Simulation summary

According to HSE06, CsCu2I3 (Cmcm) has a computed bandgap of 3.27 eV.
In experiments on NiF2 (P42/mnm), the shear modulus is 45.2 GPa (single crystal, Voigt-Reuss-Hill average of measured single-crystal constants), the Poisson's ratio is 0.331 (rutile, 300 K, Hill average from single-crystal elastic constants, ultrasonic pulse), the longitudinal speed of sound is 6.147 km/s (rutile, 300 K, isotropic Hill average from single-crystal elastic constants, ultrasonic pulse), the transverse speed of sound is 3.088 km/s (rutile, 300 K, isotropic Hill average from single-crystal elastic constants, ultrasonic pulse) and the Debye temperature is 459 K (single crystal, from elastic constants). According to PBEsol, rutile-type nickel fluoride (remark: not the ground state; doubtful) has a G<sub>VRH</sub> of 26.90 GPa, a Hill-averaged Young's modulus of 75.59 GPa, a polycrystalline Poisson's ratio ν (Hill average) of 0.405, a longitudinal sound speed in the polycrystalline material of 5.860 km/s, a polycrystalline shear wave velocity of 2.344 km/s and a Debye characteristic temperature from elastic data of 356.2 K.